First-principles data

Within MACE-MPA-0 (machine-learned potential), MgZnSe2 (No. 156) (-2% uniaxial strain along [0001]) is found to have a volume of 25.3 Å³/atom.
ScNi2Si2 (No. 139) was studied in PBEsol, where its volume equals 13.6 Å³/atom.
BaSrBi2O2Te3 (No. 8) was studied in PBEsol, where its volume equals 28.5 Å³/atom.
Sc3InY2N6 (Pmmm) was studied in PET-MAD-S 1.6 (machine-learned potential), where its volume equals 12.7 Å³/atom.
WMoAl2 (No. 65) was studied in LDA, where its volume equals 14.8 Å³/atom.
Within BLYP, rutile NbO2 (at 2.5 GPa) is found to have a volume of 12.5 Å³/atom. As measured, NbO2 (I41/a) at ambient pressure has a volume of 11.69 Å³/atom (diffraction).
Within PET-MAD-S 1.6 (machine-learned potential), wurtzite InAs (No. 186) (+2% uniaxial strain along [11-20]) is found to have a volume of 28.7 Å³/atom. As measured, unstrained InAs (F-43m) has a volume of 27.79 Å³/atom (diffraction).
Sr2Ru4Ge2AsP (No. 38) was studied in HSE06, where its volume equals 18.6 Å³/atom.
Within PET-OMat-S+D3(BJ) (machine-learned potential), NaCl-type MgTe (+1.5% biaxial strain in the (111) plane) is found to have a volume of 25.9 Å³/atom. Experimentally, unstrained MgTe (P63mc) has a volume of 32.42 Å³/atom (diffraction).
Within HSE06, Ag5Cu (No. 164) is found to have a volume of 16.8 Å³/atom.
Within MS-PBEl, AgAlO2 (No. 194) (+2% uniaxial strain along [0001]) is found to have a volume of 11.4 Å³/atom. As measured, unstrained AgAlO2 (P63/mmc) has a volume of 11.09 Å³/atom (diffraction).
AlB2N3 (Imm2) was studied in r2SCAN, where its volume equals 7.3 Å³/atom.
Within LDA, ilmenite-type ZnTiO3 (R-3) (+2.25% uniaxial strain along [0001]) is found to have a volume of 10.1 Å³/atom.
V2TiSiC4 (No. 156) (+2.25% uniaxial strain along [0001]) was studied in PBEsol, where its volume equals 11.4 Å³/atom.
Ta3In (P4/mmm) (-1.2% biaxial strain in the (100) plane) was studied in MS2, where its volume equals 18.2 Å³/atom.
Within r2SCAN, MgSc2Zr (No. 99) is found to have a volume of 23.7 Å³/atom.
Ga3AlN3Sb (No. 156) was studied in r2SCAN, where its volume equals 15.3 Å³/atom.
NiAg3In2 (No. 10) was studied in r2SCAN, where its volume equals 17.5 Å³/atom.
Within HSE06+D3(BJ), SeOF2 (No. 29) is found to have a volume of 16.1 Å³/atom. When it is measured, the volume is 16.44 Å³/atom (diffraction).
Within LDA, MgRuO4 (No. 30) (-0.8% biaxial strain in the (001) plane) is found to have a volume of 10.0 Å³/atom.
Within HSE06, Cd3ZnSe4 (I-42m) is found to have a volume of 27.4 Å³/atom.
SrCaZn4Bi4 (No. 12) was studied in r2SCAN, where its volume equals 28.3 Å³/atom.
Within r²SCAN+rVV10, γ-MoC (P-6m2) (-2% biaxial strain in the (0001) plane) is found to have a volume of 10.0 Å³/atom.
TaAl2 (No. 63) was studied in LAK, where its volume equals 16.5 Å³/atom.